K2Li2STe [P4mm] / WC / volume 25.1 Å³ per atom
TaTi2SiC4 [P3m1, no. 156] / PBEsol / volume 12.5 Å³ per atom
GeS2 [P41212] / LDA / volume 21.8 Å³ per atom; vs measured: GeS2 (I-42d): volume = 22.88 Å³/atom (diffraction)
GaAl3P3Sb [Cm], at 1 GPa / PBEsol / volume 22.0 Å³ per atom
NiAs-type SnCu / PET-OMat-S (machine-learned potential) / volume 19.4 Å³ per atom; vs measured: volume = 19.33 Å³/atom (diffraction)
Pt4AuCu [P4/mmm, no. 123] / r²SCAN+rVV10 / volume 14.8 Å³ per atom
D03 Mg3La / vdW-DF / volume 27.1 Å³ per atom; vs measured: volume = 26.29 Å³/atom (diffraction)
CaGe3S4 [Pm], +1.2% biaxial strain in the (010) plane / LDA (remark: doubtful: the cells may differ in a second way, such as a distortion that only some of them made, so their differences needn't come from the stated change) / volume 19.8 Å³ per atom
RhNiAl2 [Cmmm, no. 65] / LDA / volume 12.3 Å³ per atom
Th2NBiO [P3m1, no. 156] / LDA / volume 21.2 Å³ per atom
YScInN3 [P3m1, no. 156], biaxially strained by -3% in the (0001) plane / PET-OMAD-S (machine-learned potential) / volume 12.1 Å³ per atom
MgO [Fm-3m, no. 225], uniaxial strain ε = +1% along [111] / HSE06 / volume 9.3 Å³ per atom; vs measured: unstrained MgO (Fm-3m): volume = 9.34 Å³/atom (diffraction)